First-principles data

Compound  Symmetry  System  Functional  Remark  Result  measured
GeSi11  C2  +0.75% shear strain between [100] and [010]  PET-OMAD-S (machine-learned potential)  -  energy relative to the unstrained cell 0.241 meV/atom; shear stress 0.486 GPa  -
Ca2 I3 P1 Sn1  P4/mmm  -  PBEsol  -  volume 32.7 Å³/atom  -
Cs2 Pb1 Se3  C2/m  -  PBE0  -  calculated band gap 2.54 eV  -
Co2 In5 Zr4  P2/m  +3% isotropic strain within the (001) plane  PBE  -  calculated band gap 0.00 eV  -
Fe2 O3  R-3c  -3% isotropic strain within the (0001) plane  PBEsol  doubtful  energy relative to the unstrained cell 16.34 meV/atom  -
3R-MoSe<sub>2</sub>  -  -  LDA  -  hole mass (harmonic mean over directions) 0.913 m_e  MoSe2 (P63/mmc): hole mass 0.6 m_e (monolayer, 80 K, micro-ARPES)
Ba2 Hf3 O9 Sr1  P4/mmm  -  PBE  -  volume 14.7 Å³/atom  -
ordered InAs<sub>0.25</sub>P<sub>0.25</sub>Sb<sub>0.5</sub>  Pm  +2% uniaxial deformation along [100], cell otherwise fixed  PET-OMAD-S (machine-learned potential)  -  energy relative to the unstrained cell 2.400 meV/atom; uniaxial stress, positive in tension 1.273 GPa  -
α-NaS  -  -  PET-OMAD-S (machine-learned potential)  -  lowest optical phonon at the zone centre (negative if imaginary) 56.83 cm⁻¹  -
Al2 Ga1 N3  P6<sub>3</sub>mc  -  LDA  -  volume 10.5 Å³/atom  -
Ba1 Hf1 O6 Ru1 Sr1  F-43m  -  r2SCAN  doubtful: it includes the strain energy of another functional's geometry  formation energy -2.89 eV/atom  -
NaCl-type HfC  -  -3% equibiaxial strain in (001), other strain components zero  PBE  -  density of states within about 0.2 eV of the Fermi level 0.139 states/eV per atom; energy relative to the unstrained cell 49.33 meV/atom; mean in-plane stress, positive in tension -22.09 GPa  -
Sb1 Te2 Tl1  R-3m  -  PBE  -  calculated smallest direct gap 0.175 eV  -
Hf1 N3 Ti1 Zr1  P-6m2  -1% isotropic strain within the (0001) plane  PET-OMAD-S (machine-learned potential)  -  energy relative to the unstrained cell 3.757 meV/atom; mean in-plane stress, positive in tension -5.615 GPa  -
Ag2 Cd1 Se4 Si1  Ama2  -  MACE-MPA-0 (machine-learned potential)  -  highest zone-centre vibration of the computed cell 392.2 cm⁻¹; energy relative to the I-4 order 5.909 meV/atom  -
F1 Ga1 Mn1 O5 Sr2  Pmmm  sheared by +1.5% between the [100] and [001] axes  PBEsol  not the ground state  magnetic moment 0.30 μB/atom  -